PET-OMat-S (machine-learned potential) run on MnCoPtNi in P4/mmm finished: elastic stiffness coefficient c44 = 120.1 GPa, Γ-point frequency of the computational cell's topmost phonon branch = 256.6 cm⁻¹, Poisson's ratio νH in the Hill approximation = 0.270, aggregate compressional wave velocity VP = 4.848 km s⁻¹, polycrystalline transverse sound velocity = 2.721 km s⁻¹, Debye temperature from elastic constants = 387.9 K
DFT (LDA) run on Cd3HgS2Te2 in P3m1 (remark: doubtful) finished: elastic stiffness coefficient c44 = 11.91 GPa, Poisson's ratio νH in the Hill approximation = 0.386, aggregate compressional wave velocity VP = 3.347 km s⁻¹, polycrystalline transverse sound velocity = 1.440 km s⁻¹, Debye temperature from elastic constants = 157.9 K
MACE-MPA-0 (machine-learned potential) run on BaSrCuO2Te in P4/mmm, m/n superlattice, m = 2, n = 2 finished: elastic stiffness coefficient c44 = 26.25 GPa, Poisson's ratio νH in the Hill approximation = 0.269, aggregate compressional wave velocity VP = 4.178 km s⁻¹, polycrystalline transverse sound velocity = 2.350 km s⁻¹, Debye temperature from elastic constants = 281.7 K
PET-OMat-S (machine-learned potential) run on Hf2ZrCN2 in P3m1 finished: elastic stiffness coefficient c44 = 164.0 GPa
RPBE run on BaAgBi in P6_3/mmc finished: elastic stiffness coefficient c44 = 18.27 GPa, Poisson's ratio νH in the Hill approximation = 0.238, aggregate compressional wave velocity VP = 2.946 km s⁻¹, polycrystalline transverse sound velocity = 1.728 km s⁻¹, Debye temperature from elastic constants = 173.1 K [observed: Debye temperature 173 K (single crystal, calorimetric, low-temperature Cp/T fit with T^3 and T^5 terms)]
MACE-MPA-0 (machine-learned potential) run on YFeCuNi3 in P-6m2 finished: elastic stiffness coefficient c44 = 61.01 GPa, Γ-point frequency of the computational cell's topmost phonon branch = 272.2 cm⁻¹, Poisson's ratio νH in the Hill approximation = 0.304, aggregate compressional wave velocity VP = 5.552 km s⁻¹, polycrystalline transverse sound velocity = 2.946 km s⁻¹, Debye temperature from elastic constants = 404.3 K
PET-MAD-S 1.6 (machine-learned potential) run on tetragonal WSi2 in I4/mmm finished: elastic stiffness coefficient c44 = 182.4 GPa, Poisson's ratio νH in the Hill approximation = 0.164, aggregate compressional wave velocity VP = 6.647 km s⁻¹, polycrystalline transverse sound velocity = 4.213 km s⁻¹, Debye temperature from elastic constants = 581.8 K [observed: C44 211.6 GPa, Poisson's ratio 0.14, Debye temperature 625 K (single crystal, from elastic constants, from pulse-echo elastic constants at room temperature)]
PET-OMAD-S (machine-learned potential) run on Y2GaN3 in P-3m1 finished: elastic stiffness coefficient c44 = 60.39 GPa, Γ-point frequency of the computational cell's topmost phonon branch = 586.4 cm⁻¹
rSCAN run on GeSi2 in I4_1/amd finished: elastic stiffness coefficient c44 = 78.53 GPa, Poisson's ratio νH in the Hill approximation = 0.205, empirically estimated Vickers hardness = 9.919 GPa, aggregate compressional wave velocity VP = 7.211 km s⁻¹, polycrystalline transverse sound velocity = 4.393 km s⁻¹, Debye temperature from elastic constants = 524.1 K
Stillinger-Weber (force field) run on ZnHg2STe2 in P3m1 finished: elastic stiffness coefficient c44 = 16.88 GPa, Γ-point frequency of the computational cell's topmost phonon branch = 393.7 cm⁻¹
EAM (force field) run on CoAgCu2 in I4/mmm (remark: not the ground state) finished: elastic stiffness coefficient c44 = 50.59 GPa, Γ-point frequency of the computational cell's topmost phonon branch = 238.9 cm⁻¹
SevenNet-l3i5 (machine-learned potential) run on Rb2NaAuO in P4/mmm finished: elastic stiffness coefficient c44 = 11.79 GPa, Γ-point frequency of the computational cell's topmost phonon branch = 367.7 cm⁻¹, Poisson's ratio νH in the Hill approximation = 0.226, aggregate compressional wave velocity VP = 2.698 km s⁻¹, polycrystalline transverse sound velocity = 1.605 km s⁻¹, Debye temperature from elastic constants = 170.4 K
CHGNet 0.3.0 (machine-learned potential) run on VTaO4 in I-4m2 finished: elastic stiffness coefficient c44 = 24.04 GPa, Γ-point frequency of the computational cell's topmost phonon branch = 542.1 cm⁻¹, Poisson's ratio νH in the Hill approximation = 0.377, aggregate compressional wave velocity VP = 5.436 km s⁻¹, polycrystalline transverse sound velocity = 2.418 km s⁻¹, Debye temperature from elastic constants = 348.1 K
EAM (force field) run on CoNiPd in P3m1 finished: elastic stiffness coefficient c44 = 49.02 GPa, Γ-point frequency of the computational cell's topmost phonon branch = 262.9 cm⁻¹
PET-OMat-S (machine-learned potential) run on Nb4CN2 in I-4m2 finished: elastic stiffness coefficient c44 = 97.68 GPa
MACE-MPA-0 (machine-learned potential) run on WMoN2 in P63/mmc finished: elastic stiffness coefficient c44 = 198.7 GPa, Poisson's ratio νH in the Hill approximation = 0.292, aggregate compressional wave velocity VP = 7.534 km s⁻¹, polycrystalline transverse sound velocity = 4.086 km s⁻¹, Debye temperature from elastic constants = 631.5 K
PET-OMAD-S (machine-learned potential) run on TiNbCN in P3m1 finished: elastic stiffness coefficient c44 = 91.38 GPa, Poisson's ratio νH in the Hill approximation = 0.281, aggregate compressional wave velocity VP = 8.062 km s⁻¹, polycrystalline transverse sound velocity = 4.447 km s⁻¹, Debye temperature from elastic constants = 681.1 K [observed: TiNbCN (alloy, Fm-3m): Poisson's ratio 0.22 (sound velocity)]
PET-MAD-S 1.6 (machine-learned potential) run on TaNbC2 in P321 finished: elastic stiffness coefficient c44 = 154.2 GPa, Γ-point frequency of the computational cell's topmost phonon branch = 779.9 cm⁻¹
MACE-MPA-0 (machine-learned potential) run on FePdPt2 in P4/mmm finished: elastic stiffness coefficient c44 = 114.3 GPa, Γ-point frequency of the computational cell's topmost phonon branch = 206.4 cm⁻¹, Poisson's ratio νH in the Hill approximation = 0.315, aggregate compressional wave velocity VP = 4.718 km s⁻¹, polycrystalline transverse sound velocity = 2.450 km s⁻¹, Debye temperature from elastic constants = 331.8 K
PET-OMAD-S (machine-learned potential) run on CsSnBrCl2 in P4/mmm finished: elastic stiffness coefficient c44 = 4.21 GPa, Γ-point frequency of the computational cell's topmost phonon branch = 86.68 cm⁻¹
Stillinger-Weber (force field) run on Hg2Zn2SeSTe2 in P3m1, 1 + 1 superlattice finished: elastic stiffness coefficient c44 = 20.89 GPa
DFT-PBE run on rutile SnO2 in P42/mnm finished: elastic stiffness coefficient c44 = 86.67 GPa, Poisson's ratio νH in the Hill approximation = 0.289, aggregate compressional wave velocity VP = 6.594 km s⁻¹, polycrystalline transverse sound velocity = 3.592 km s⁻¹, Debye temperature from elastic constants = 514.1 K [observed: C44 103 GPa (single crystal, ultrasonic pulse superposition), Poisson's ratio 0.29 (298 K), longitudinal speed of sound 6.91 km/s (rutile, polycrystal), transverse speed of sound 3.81 km/s, Debye temperature 563 K (rutile)]
EAM (force field) run on FePdNi2 in P4/mmm finished: elastic stiffness coefficient c44 = 82.05 GPa, Poisson's ratio νH in the Hill approximation = 0.340, aggregate compressional wave velocity VP = 4.774 km s⁻¹, polycrystalline transverse sound velocity = 2.349 km s⁻¹, Debye temperature from elastic constants = 340.6 K
PET-OMat-S (machine-learned potential) run on CoNiGe4 in P4/mmm finished: elastic stiffness coefficient c44 = 31.74 GPa, Γ-point frequency of the computational cell's topmost phonon branch = 244.9 cm⁻¹